Simulation summary

Formula & Symmetry & expt. & Functional & Electronic contribution to the dielectric constant from r2SCAN \\
\hline
AlSiPN4 & No. 11 & - & r2SCAN & 4.03 \\
ScNbO4 & I41md & - & r2SCAN & 5.20 \\
tetragonal perovskite RbTaO3 & No. 99 & - & r2SCAN & 4.79 \\
chalcopyrite ZnGeAs2 & - & - & r2SCAN & 13.58 \\
LiScO2 & I41/amd & - & r2SCAN & 3.94 \\
LaGaAs2 & No. 36 & - & r2SCAN & 14.91 \\
Ga3Mo4Se10S & No. 150 & - & r2SCAN & 10.03 \\
TlNbO2F2 & No. 7 & - & r2SCAN & 4.17 \\
VOF3 & I41/a & - & r2SCAN & 2.64 \\
Sn2GeO6 & P42/mnm & - & r2SCAN & 4.13 \\
Al2CO & No. 26 & - & r2SCAN & 4.88 \\
delafossite CuAlO2 & No. 166 & electronic permittivity 3.6 (single crystal, along c, refractive index from interference fringes) & r2SCAN & 5.25 \\